## CrSCl (Pmmn), sheet, 1 layer
rVV10 results
calculated band gap: 0.61 eV

## CdTe(001) surface (Pnma), 11.5 Å film
LDA results
calculated band gap: 1.17 eV
lab value: bulk CdTe (cubic, F-43m): band gap 1.44 eV (direct)

## Sc<sub>2</sub>C(10-11) surface (R-3m), 14.1 Å film
HISS results
calculated band gap: 0.00 eV

## SrRhAs(001) surface (P2<sub>1</sub>3), 9.7 Å film
HISS results
calculated band gap: 0.00 eV

## MoRu<sub>3</sub>Si<sub>2</sub> (P4/mmm)
HSE06 results
calculated band gap: 0.00 eV

## Rh<sub>2</sub>AgAuP<sub>4</sub>O<sub>16</sub> (C2/m)
PBEsol+DMFT results
calculated band gap: 0.00 eV

## Ca3ZnCd3 (Imm2)
r2SCAN results
calculated band gap: 0.00 eV

## VGa<sub>3</sub>(100) surface (I4/mmm), 3.7 Å film
r2SCAN results
calculated band gap: 0.00 eV

## BaTlAs(11-20) surface (P3m1), 11.5 Å film
HSE06 results
calculated band gap: 0.93 eV

## ScPo(11-20) surface (P6<sub>3</sub>/mmc), 8.0 Å film
HSE06 results
calculated band gap: 0.29 eV

## Ba<sub>4</sub>PbAt<sub>4</sub>, thin (001)-oriented layer, about 11 Å thick (on the ordered crystal's own axes), with I for the outermost At
HSE06 results
calculated band gap: 0.80 eV

## SiC (R3m), isolated sheet, 2 layers
HSE06 results
calculated band gap: 2.86 eV
lab value: bulk SiC (6H, P63mc): band gap 3.02 eV (0 K, indirect)

## GeO2 (Pna21), (100) surface, 5.2 Å film
TASK results
calculated band gap: 5.43 eV
lab value: bulk GeO2 (rutile, P42/mnm): band gap 4.68 eV (10 K, optical absorption)

## LaPb(001) surface (I4<sub>1</sub>/amd), 16.6 Å film
LDA results
calculated band gap: 0.00 eV

## Cu<sub>3</sub>Ag<sub>3</sub>Sn<sub>2</sub> (Pmm2)
optB88-vdW results
calculated band gap: 0.00 eV

## CdZn4S4Te (C2)
PBEsol0 results
calculated band gap: 1.92 eV